Pb3Sn2SeTe4 in #107, (100) facet, 8.9 Å film by HSE06 => calculated lowest direct bandgap 0.872 eV
monoclinic InGaO3, (100) facet, 12.7 Å film by HSE06 => calculated lowest direct bandgap 3.468 eV [observed: bulk InGaO3 (β-Ga2O3 type, C2/m): band gap = 3.3 eV (approximate)]
PbSn4Se5 in #139, (110) facet, 9.0 Å film by PBEsol => calculated lowest direct bandgap 0.205 eV
α-germanium monoselenide by HSE06@PBE => calculated lowest direct bandgap 1.420 eV [observed: smallest direct gap = 1.21 eV (orthorhombic layered, 300 K, photoreflectance)]
CaMgS2 in #166, (11-20) facet, 5.7 Å film by HSE06@PBE => calculated lowest direct bandgap 2.505 eV
AgCuClBr in #156 by PBEsol => calculated lowest direct bandgap 0.313 eV
indium(III) nitride (InN) in #216 by HSE06 => calculated lowest direct bandgap 0.483 eV [observed: band gap = 0.61 eV (zincblende, direct)]
Ag2HgSiTe4 in #121, (100) facet, 9.4 Å film by HSEsol => calculated lowest direct bandgap 1.090 eV
ScAlSb2 in R3m, (11-20) surface, 8.9 Å film by PBE (remark: doubtful: the cells may differ in a second way, such as a distortion that only some of them made, so their differences needn't come from the stated change) => calculated lowest direct bandgap 0.423 eV
Hf2ZrS4Te2 in C2/m, sheet, 1 layer by PBE+D3(BJ) => calculated lowest direct bandgap 1.077 eV
1T-hafnium diselenide, sheet, 3 layers by LDA => calculated lowest direct bandgap 1.343 eV [observed: bulk HfSe2 (1T, P-3m1): smallest direct gap = 2.02 eV (reflectivity)]
Al5P2As3 in #160, (11-20) facet, 8.0 Å film by PBE => calculated lowest direct bandgap 1.448 eV